DFT results

PBEsol gives Tl₂CuSbS₄ [I4̄2m] (remark: doubtful: the cell is unstable against strain in DFT) an elastic stiffness coefficient c11 of 36.10 GPa, an elastic stiffness coefficient c12 of 34.52 GPa, an elastic stiffness coefficient c13 of 32.58 GPa, an elastic stiffness coefficient c33 of 84.21 GPa and an elastic stiffness coefficient c44 of -21.48 GPa.

PBEsol predicts that MgP [I4/mmm] (remark: without LO-TO splitting) has a top zone-centre optical mode of 470 cm-1.

r2SCAN+rVV10 predicts that RuCu₃Al₄ [P4/mmm] has a mean density of states in a window of roughly ±0.2 eV centred on EF of 0.243 states/eV per atom.

PET-OMat-S (machine-learned potential) predicts that Si-III ((110) plane strained biaxially by +1.5%, remaining dimensions unchanged) has a lowest zone-center optical phonon frequency (negative if imaginary) of 165.0 cm-1.

PBEsol gives SrGaP [P3m1] a volume per atom of 23.7 Å3/atom.

HSE06 predicts that CaNi₃ZnAl [P2/m] (-1.5% uniaxial strain parallel to [100]) has a volume per atom of 14.9 Å3/atom.

PBEsol gives BeMgSn₂As₄ [I4̄2m] a bulk elastic modulus of 59 GPa.

PET-OMat-S (machine-learned potential) gives TiIrRhCd [F4̄3m] a GH of 62.89 GPa, an E_Hill of 169.7 GPa, a Poisson's ratio νH in the Hill approximation of 0.349, a speed of sound (longitudinal, polycrystalline) of 4.757 km/s, a polycrystalline shear wave velocity of 2.292 km/s and an elastic Debye temperature θD of 305.7 K.

PET-MAD-S 1.6 (machine-learned potential) predicts that ZnBe4SSe4 [I-4m2] has a GH of 51.28 GPa, an E_Hill of 125.8 GPa, an elastic stiffness coefficient c11 of 152.2 GPa, an elastic stiffness coefficient c12 of 22.72 GPa, an elastic stiffness coefficient c13 of 53.35 GPa and an elastic stiffness coefficient c33 of 125.6 GPa.

AM05 predicts that CrSi₂ [Fddd] has a volume per atom of 11.5 Å3/atom. Measurements on CrSi2 (P6422) find a volume of 12.02 Å³/atom (diffraction).

MACE-MPA-0 (machine-learned potential) gives NaKSe [R3̄m] a formation energy from the elements of -0.67 eV per atom.

BEEF-vdW predicts that rhombohedral Bi (+3% uniaxial strain parallel to [11̄00]) has a lowest zone-center optical phonon frequency (negative if imaginary) of 60.51 cm-1.

HSE06 gives Zn₂Sn₂P₃Sb [C2] a formation energy from the elements of -0.19 eV per atom.

HSE06 predicts that In₂PbI₃Cl₃ [P1] has a calculated band-gap energy of 2.14 eV.

HISS gives WIrTiAl [F4̄3m] (remark: without LO-TO splitting) a top zone-centre optical mode of 338 cm-1.

PBEsol on HSE06 bands + SOC gives B₂NP [P4̄m2] (+1% uniaxial strain parallel to [001]) (remark: doubtful) an electron mobility (directional average, 300 K) of 692.9 cm2/V·s, an electron mobility μe in the loading direction at room temperature of 375.9 cm2/V·s, a mean transverse electron mobility (⊥ to the loading axis, 300 K) of 851.4 cm2/V·s, an isotropically averaged hole mobility (T = 300 K) of 473.3 cm2/V·s, a hole mobility along the stress direction at room temperature of 452.9 cm2/V·s and a 300 K mobility of holes averaged over directions perpendicular to the stress of 483.5 cm2/V·s.